First-principles data

formula & space group & case & theory & theoretical band gap [eV] & expt. \\
\hline
GaGeSb & P$\bar{3}$m1 & - & HSE12s+SOC & 0.00 & - \\
In$_{2}$PAs & I$\bar{4}$2d & - & WC & 0.00 & - \\
Hf$_{2}$ZnN & R$\bar{3}$m & (0001) biaxial strain, ε = -2.4% & MS-B86bl & 0.00 & - \\
ZnAl$_{2}$Se$_{4}$ & I$\bar{4}$2m & (110) biaxial strain, ε = -2% & HISS & 3.33 & unstrained ZnAl2Se4 (I-4): band gap = 3.52 eV (13 K, optical energy gap) \\
CaRhP & I41md & - & HSE06 hybrid DFT & 0.00 & - \\
Br6 Li2 Th1 & P-31m & - & DFT-LDA & 3.89 & - \\
HfZrO$_{4}$ & Pc & (001) biaxial strain, ε = -0.5% & MN15-L & 4.74 & - \\
RbAgTl$_{2}$BrCl$_{3}$ & Pm & - & LAK & 3.01 & - \\